Calculated properties

Calculations on Sn2Ge3SSe4 (space group R3m, No. 160) (-1.2% biaxial strain in the (10-10) plane) with DFT (r2SCAN) yield a calculated minimum direct band gap of 0.345 eV.

With DFT (LDA), we obtain for Se (space group C222_1, No. 20) (-2% uniaxial strain along [010]) (remark: doubtful: it relaxed to a cell whose proportions differ from the given one's by over 8%) a calculated minimum direct band gap of 0.934 eV. When unstrained Se (P3221) is measured, the smallest direct gap is 1.95 eV (at an unstated temperature).

Calculations on ordered HfSe1.25S0.75 (space group Pm, No. 6) (Pm order with 54% unlike pairs) with RS-DDH yield a calculated minimum direct band gap of 1.202 eV.

Calculations on the yttrium indium gallium nitride YIn2Ga2N5 (space group Immm, No. 71) with hybrid DFT (HSE06) yield a calculated minimum direct band gap of 1.631 eV.

Calculations on C2H2Cl4 (space group P21/c) (at 1.5 GPa) with DFT (LDA) yield a calculated minimum direct band gap of 4.819 eV.

Calculations on the cesium chloride CsCl3 (space group R-3m, No. 166) with evGW@r2SCAN yield a calculated minimum direct band gap of 7.478 eV.

Calculations on ZnIn2GeO6 (space group R3, No. 146) (-2.4% uniaxial strain along [0001]) with GW (G0W0@r2SCAN) yield a calculated minimum direct band gap of 3.567 eV.

With rev-vdW-DF2, we obtain for In4Ga2Se5S (space group P3m1, No. 156) (-2.4% uniaxial strain along [1-100]) a calculated minimum direct band gap of 0.366 eV.

Calculations on vacancy-ordered double perovskite Rb2SeBr6 (space group Fm-3m, No. 225) (-2.4% uniaxial strain along [111]) with DD-r2SCANH yield a calculated minimum direct band gap of 3.512 eV.

Calculations on 2H-BaNiO3 (space group P63/mmc) (+2% biaxial strain in the (11-20) plane) with DFT (LDA) yield a calculated minimum direct band gap of 1.105 eV.

With DFT (r2SCAN), we obtain for In2HfSiO7 (space group Cm, No. 8) a calculated minimum direct band gap of 3.365 eV.

With HSEsol, we obtain for Cd2ZnSe2Te (space group P3m1) a calculated minimum direct band gap of 1.326 eV and a median optical transition energy E_med of 5.483 eV.

Calculations on the scandium indium nitride Sc5InN6 (space group P4/mmm, No. 123) with DFT-PBEsol (remark: doubtful: the gap is so narrow that the bands may be crossed or inverted) yield a calculated minimum direct band gap of 0.038 eV.

Calculations on Li10SiP2Se12 (space group P42mc) with N12 yield a calculated minimum direct band gap of 1.672 eV.

With MS0, we obtain for ordered PbS0.2Se0.8 (space group C2/m, No. 12) (+2% biaxial strain in the (001) plane) a calculated minimum direct band gap of 0.604 eV.

With OFR2, we obtain for SeO3 (space group Cmcm, No. 63) (at 2 GPa) a calculated minimum direct band gap of 2.178 eV.

With hybrid DFT (HSE06), we obtain for the silver yttrium indium iodide AgYIn2I6 (space group R3, No. 146) (remark: doubtful: the cell's symmetry or starting geometry may have kept it from a lower structure) a calculated minimum direct band gap of 2.594 eV and a reciprocal of the direction-averaged inverse hole effective mass of 1.435 m0.

With HSE06@PBE, we obtain for Ga4P3F3 (space group Cm, No. 8) a calculated minimum direct band gap of 2.895 eV.

Calculations on Cd2Hg2Zn4SeS7 (space group Pm, No. 6) (+4.5% shear strain between [010] and [001]) with M06-SX yield a calculated minimum direct band gap of 1.834 eV.

Calculations on CsMg3ZnPAs2 (space group Pmm2) (-0.5% biaxial strain in the (010) plane) with SCAN0 yield a calculated minimum direct band gap of 2.621 eV and a median optical transition energy E_med of 5.726 eV.

With HSE06@PBE, we obtain for NaBCl4 (space group Cmcm, No. 63) a calculated minimum direct band gap of 7.282 eV.

With r2SCAN+D3(BJ)-ATM, we obtain for C7H5F2NO (space group P2_1, No. 4) (at 2 GPa) a calculated minimum direct band gap of 4.006 eV.

Calculations on In3Al3As4P2 (space group Cm) (at 0.5 GPa) with evGW@r2SCAN yield a calculated minimum direct band gap of 1.906 eV.

Calculations on GaBN2 (space group Aem2, No. 39) (at 4 GPa) with GW (G0W0@PBE) yield a calculated minimum direct band gap of 4.340 eV.